Calculated properties

Task: estimate the r2SCAN result for a manganese-on-titanium substitution (MnTi) in NiAs-type TiSe (substitution level 1/18).
Answer: substitutional energy 0.15 eV

Task: estimate the HSE06 result for Cd substituting for Ga (site 1 of 3) in Au4Ga3Sn3 (P3m1) (8.33% Cd).
Answer: DOS near EF (about ±0.4 eV) 0.308 states/eV per atom

Task: estimate the rev-vdW-DF2 result for an iodine-on-sulfur substitution (IS) in Pt2TiSSe5 (#156) (substitution level 1/4).
Answer: DOS near EF (about ±0.4 eV) 0.385 states/eV per atom

Q: What does rVV10 give for PbI2 (#156)?
A: The average volume per atom is 42.8 Å³ per atom.
In experiments on PbI2 (R-3m), the volume is 41.84 Å³/atom (diffraction).

Task: estimate the LDA result for SrCaMo2O8 (I-4) (remark: doubtful).
Answer: harmonic mean of the directional hole effective masses 2.132 m_e

Task: estimate the r²SCAN+rVV10 result for W substituting for In in Nb3In (Pm-3n) (1 in 8).
Answer: DOS near EF (about ±0.4 eV) 1.095 states/eV per atom

Q: What does HSE06 give for Ti4Al5 (I4/mmm)?
A: The DOS near EF (about ±0.4 eV) is 0.573 states/eV per atom.

Q: What does BEEF-vdW give for CuGe (#194)?
A: The DOS near EF (about ±0.4 eV) is 0.328 states/eV per atom.